{"compound": "antiperovskite Rb3AuO", "space_group": "Pm-3m, #221", "method": "DFT-PBEsol", "ρ_calc [g cm⁻³]": 4.766, "average nearest-neighbor distance [angstrom]": 2.961, "lattice parameter a [angstrom]": 5.469, "Rb–neighbour distance averaged over the 2 closest atoms [angstrom]": 2.734, "measured": "a = 5.501 Å (X-ray diffraction)"}
{"compound": "K", "space_group": "Im-3m, #229", "method": "DFT-PBEsol", "ρ_calc [g cm⁻³]": 0.917, "measured": "density = 0.86 g/cm³ (cubic, 293 K)"}
{"compound": "HgZn7Se4S4", "space_group": "Pm, #6", "method": "DFT-PBE", "ρ_calc [g cm⁻³]": 5.049, "average nearest-neighbor distance [angstrom]": 2.407, "lattice parameter a [angstrom]": 6.927, "lattice constant b [angstrom]": 3.992, "unit-cell parameter c [angstrom]": 13.11, "lattice parameter β (conventional cell) [°]": 90.15}
{"compound": "Hf3Ge4Si2", "space_group": "C222, #21", "method": "DFT-PBEsol", "ρ_calc [g cm⁻³]": 9.677, "average nearest-neighbor distance [angstrom]": 2.700, "lattice parameter a [angstrom]": 5.022, "lattice constant b [angstrom]": 8.683, "unit-cell parameter c [angstrom]": 6.943, "Hf–neighbour distance averaged over the 10 closest atoms [angstrom]": 2.834}
{"compound": "MgZn3Te4", "space_group": "P-43m, #215", "method": "DFT-PBE", "ρ_calc [g cm⁻³]": 4.936, "average nearest-neighbor distance [angstrom]": 2.702, "lattice parameter a [angstrom]": 6.265, "Zn–neighbour distance averaged over the 4 closest atoms [angstrom]": 2.690, "Mg–neighbour distance averaged over the 4 closest atoms [angstrom]": 2.785}
{"compound": "Ge4SeS3", "space_group": "R3m, #160", "method": "rVV10", "ρ_calc [g cm⁻³]": 4.258, "average nearest-neighbor distance [angstrom]": 2.576, "lattice parameter a [angstrom]": 7.769, "unit-cell parameter c [angstrom]": 10.42, "S–neighbour distance averaged over the 3 closest atoms [angstrom]": 2.565, "Se–neighbour distance averaged over the 3 closest atoms [angstrom]": 2.705}
{"compound": "Cd3FeO4", "space_group": "Fmmm, #69", "method": "DFT-PBE", "remark": "not the ground state", "ρ_calc [g cm⁻³]": 6.280, "average nearest-neighbor distance [angstrom]": 2.019, "lattice parameter a [angstrom]": 6.471, "lattice constant b [angstrom]": 6.682, "unit-cell parameter c [angstrom]": 11.18, "Fe–neighbour distance averaged over the 4 closest atoms [angstrom]": 1.868}
{"compound": "TiO2", "space_group": "P3221, #154", "method": "DFT-PBEsol", "ρ_calc [g cm⁻³]": 2.244, "average nearest-neighbor distance [angstrom]": 1.808, "lattice parameter a [angstrom]": 5.713, "unit-cell parameter c [angstrom]": 6.274, "Ti–neighbour distance averaged over the 4 closest atoms [angstrom]": 1.808, "measured": "TiO2 (rutile, P42/mnm): density = 4.25 g/cm³"}